{"formula": "CsCl-type CaTl", "sg": "Pm-3m", "xc": "DFT-PBEsol", "K0 [GPa]": 38}
{"formula": "SrMoSe4", "sg": "I41/a", "xc": "PET-OMAD-S (machine-learned potential)", "K0 [GPa]": 34}
{"formula": "HfPdPb", "sg": "F-43m", "xc": "PET-OMAD-S (machine-learned potential)", "K0 [GPa]": 112}
{"formula": "ordered Ta0.5Nb0.5W", "sg": "Pmmm", "xc": "PET-OMAD-S (machine-learned potential)", "K0 [GPa]": 224}
{"formula": "SrGaSnH", "sg": "P3m1", "xc": "DFT-PBEsol", "K0 [GPa]": 44}
{"formula": "InCl (indium monochloride)", "sg": "Cmcm", "xc": "DFT-PBEsol", "K0 [GPa]": 22}
{"formula": "Li", "sg": "Fm-3m", "xc": "DFT-PBE", "K0 [GPa]": 14, "experiment": "Li (bcc, Im-3m): bulk modulus = 11.402 GPa (298 K, annealed)"}
{"formula": "NaCl-type strontium monosulfide", "case": "uniaxially strained by +0.5% along [001]", "xc": "DFT-PBEsol", "K0 [GPa]": 52, "experiment": "unstrained SrS (Fm-3m): bulk modulus = 58 GPa (powder)"}
{"formula": "hexagonal rhenium diboride", "xc": "DFT-PBEsol", "K0 [GPa]": 362, "experiment": "bulk modulus = 317 GPa (polycrystal, 300 K, resonant ultrasound spectroscopy)"}
{"formula": "GaB3As4", "sg": "P-43m", "xc": "PET-OMAD-S (machine-learned potential)", "K0 [GPa]": 111}
{"formula": "MoAg2", "sg": "Immm", "xc": "PET-OMat-S (machine-learned potential)", "K0 [GPa]": 137}
{"formula": "MgZnSe2", "sg": "R-3m", "xc": "MACE-MPA-0 (machine-learned potential)", "K0 [GPa]": 67}
{"formula": "Li2PdSb", "sg": "F-43m", "xc": "PET-OMAD-S (machine-learned potential)", "K0 [GPa]": 71}
{"formula": "wurtzite indium mononitride", "xc": "DFT-PBEsol", "K0 [GPa]": 135, "experiment": "bulk modulus = 144 GPa (wurtzite, X-ray diffraction)"}
{"formula": "L12 AgPt3", "xc": "PET-OMAD-S (machine-learned potential)", "K0 [GPa]": 219}
{"formula": "scheelite-type strontium tungsten oxide", "xc": "DFT-PBEsol", "K0 [GPa]": 72, "experiment": "bulk modulus = 63 GPa (scheelite, powder, ADXRD in diamond-anvil cell)"}